First-principles data

formula & symmetry & case & theory & result & expt. \\
\hline
Ba3MgP2O & P4/mmm & - & PBE & ρ 3.708 g cm⁻³; mean NN distance 2.590 Å; cell parameter a 4.584 Å; lattice constant c 10.96 Å; mean Mg-site bond distance (CN = 2) 2.387 Å & - \\
L10 AuCu & P4/mmm & +2% biaxial strain in the (001) plane & PBE & ρ 14.32 g cm⁻³; mean NN distance 2.712 Å; shortest Cu nearest-neighbour distance 2.712 Å & unstrained AuCu (tetra-auricupride, P4/mmm): density = 15.03 g/cm³ \\
VTaS$_5$ & Pmn2$_1$, #31 & - & PBE & ρ 3.049 g cm⁻³; mean NN distance 2.197 Å; cell parameter a 4.461 Å; b-axis lattice constant 6.738 Å; lattice constant c 14.21 Å; first-shell ⟨d⟩ at the S site 2.339 Å & - \\
Hf$_4$S$_5$Se$_3$ & P3m1, #156 & - & PBE+D3(BJ) & ρ 6.792 g cm⁻³; mean NN distance 2.585 Å; cell parameter a 3.650 Å; lattice constant c 23.54 Å; mean Hf-site bond distance (CN = 6) 2.591 Å & - \\
Al$_2$AsSb & R3m, #160 & - & LDA & ρ 4.114 g cm⁻³; mean NN distance 2.496 Å; cell parameter a 4.148 Å; lattice constant c 20.37 Å; mean Al-site bond distance (CN = 4) 2.544 Å & - \\
Janus SnSSe & P3m1, #156 & - & PBE+D3(BJ) & ρ 5.316 g cm⁻³; mean NN distance 2.640 Å; cell parameter a 3.749 Å; lattice constant c 5.897 Å; mean Sn-site bond distance (CN = 6) 2.654 Å & - \\
MoTiCa$_2$O$_6$ & Fm$\bar{3}$m, #225 & - & PBE & ρ 4.405 g cm⁻³; mean NN distance 2.121 Å; cell parameter a 7.843 Å; mean Ca-site bond distance (CN = 12) 2.773 Å & - \\
IrPb & Pm-3m & - & r2SCAN & ρ 17.30 g cm⁻³; mean NN distance 2.920 Å; cell parameter a 3.372 Å; min. NN distance for Pb 2.920 Å & - \\
Ag2HgO2 & I4/mmm & - & PBE & ρ 8.967 g cm⁻³; mean NN distance 2.213 Å; cell parameter a 3.356 Å; lattice constant c 14.74 Å; mean Ag-site bond distance (CN = 5) 2.487 Å & - \\
body-centered cubic Rb & - & - & PBE & ρ 1.560 g cm⁻³; mean NN distance 4.907 Å; cell parameter a 5.666 Å; min. NN distance for Rb 4.907 Å & density = 1.52 g/cm³ (293 K), a = 5.7 Å (bcc) \\
Mg5SeTe4 & R3m & - & PBEsol & ρ 3.705 g cm⁻³; mean NN distance 2.718 Å; cell parameter a 4.480 Å; lattice constant c 54.98 Å; mean Mg-site bond distance (CN = 4) 2.747 Å & - \\
M-TaYO$_4$ & C2/c, #15 & - & PBEsol & ρ 7.672 g cm⁻³; mean NN distance 1.965 Å; cell parameter a 6.928 Å; b-axis lattice constant 10.88 Å; lattice constant c 5.039 Å; ∠(a, c) of the conventional cell 130.5 deg & b = 10.922 Å (powder X-ray diffraction, on the paper's own axes); TaYO4 (phase not stated): density = 7.5 g/cm³ (Nb-activated phosphor) \\